When the (010) face of Ga2AlPAs2 (Imm2, no. 44) (18.0 Å thick film) is calculated with PBEsol+D3(BJ), the ionization potential is 5.2 eV.
Experiment gives SnO2 (rutile, P42/mnm) an ionisation energy of 8.5 eV. We ran DFT (PBEsol) on the (0001) face of SnO2 (P3121, no. 152) (8.3 Å thick film) and found that its ionization potential is 7.4 eV.
We ran DFT (LDA) on the (100) face of alpha-NaN3 (11.8 Å thick film) and found that its ionization potential is 5.8 eV.
As measured, HgS (phase not stated) has an ionisation energy of 5.9 eV (photoelectric threshold). We ran DFT (LDA) on the (10-10) surface of HgS (P63mc) (7.4 Å film) and found that its ionization potential is 5.8 eV.
We ran HSE06@PBE on the (100) surface of GeSiO4 (Pmn21) (8.3 Å film) and found that its ionization potential is 8.3 eV.
When the (100) face of Mg2SnO4 (Pbam, no. 55) (7.8 Å thick film) is calculated with hybrid DFT (HSE06), the ionization potential is 7.7 eV.
When the (100) face of Cd3SeS2 (Imm2, no. 44) (4.2 Å thick film) is calculated with DFT (PBEsol), the ionization potential is 5.9 eV.
When the (010) surface of Ag3In2BiO6 (C2/m) (5.1 Å film) is calculated with PBEsol0, the ionization potential is 5.7 eV.
When the (010) surface of In4P2AsSb (Cm) (10.9 Å film) is calculated with DFT (r2SCAN), the ionization potential is 5.1 eV.
We ran DFT (r2SCAN) on the (010) face of AlBN2 (Pmc21, no. 26) (5.0 Å thick film) and found that its ionization potential is 6.3 eV.
When the (10-10) face of Ge3Si (P63mc, no. 186) (6.9 Å film with H-terminated surfaces) is calculated with DFT (PBEsol), the ionization potential is 4.6 eV.
Measurements on CdTe (F-43m) find an ionisation energy of 5.8 eV. We ran DFT (LDA) on the (10-10) face of wurtzite CdTe (4.0 Å thick film) and found that its ionization potential is 5.5 eV.
We ran WC on a 2D slab of CdMnBr3Cl (remark: doubtful) and found that its ionization potential is 5.9 eV.
We ran DFT (LDA) on a 2D slab of 3R-MoSe2 (N = 2 layers) (remark: doubtful) and found that its ionization potential is 5.3 eV.
Experiment gives SiO2 (amorphous) an ionisation energy of 9.4 eV. We ran vdW-DF-cx on the (001) face of low cristobalite (SiO2) (5.3 Å thick film) and found that its ionization potential is 8.1 eV.
When the (100) face of SnSi3 (Pmma, no. 51) (7.9 Å film with H-terminated surfaces) is calculated with RPBE, the ionization potential is 4.6 eV.